1. Na₃AsSe₄ in P4̄2₁c: PBEsol volume 24.2 Å3/atom
2. M'-type yttrium tantalate: MACE-MPA-0+D3(BJ) (machine-learned potential) volume 12.4 Å3/atom [lab value: volume = 12.25 Å³/atom (diffraction)]
3. SnGeCSiO8 in Imm2: MACE-MPA-0 (machine-learned potential) volume 12.8 Å3/atom
4. InAl₂N₃ in Cmc2₁: MACE-MPA-0 (machine-learned potential) volume 12.2 Å3/atom
5. ordered Hf₀.₅Ti₀.₅Ta₀.₅Nb₀.₅B₄ in Pmmm: SevenNet-0 (machine-learned potential) volume 9.2 Å3/atom
6. NbAl2Ga in I-4m2: PBE volume 15.9 Å3/atom
7. Li₄Mn₃FeAs₄O₁₆ in Pm: CHGNet 0.3.0 (machine-learned potential) (remark: not the ground state) volume 12.0 Å3/atom
8. MgPbO₂ in P4mm: rev-vdW-DF2 volume 18.0 Å3/atom
9. ordered Zn₀.₂₅Hg₀.₇₅Te in P4̄3m: RPBE volume 36.5 Å3/atom
10. LiMg2Ag3 in P-3m1: LDA volume 16.3 Å3/atom
11. Bi₄PO₄Cl in C2/m: SevenNet-l3i5 (machine-learned potential) volume 19.5 Å3/atom
12. ordered ZnSn₀.₂₅Ge₀.₇₅O₃ in Cm: rigid-ion Morse (force field) volume 14.5 Å3/atom
13. Ba₃Pb₇Ge₂ in C2/m: PBE volume 33.0 Å3/atom
14. Ni₃Fe in I4/mmm: PBEsol volume 10.6 Å3/atom [lab value: Ni3Fe (Pm-3m): volume = 11.14 Å³/atom (diffraction)]
15. In₂CTe in R3m: PBE volume 25.4 Å3/atom
16. Zr3Mn8Al in P3m1: PBE volume 13.7 Å3/atom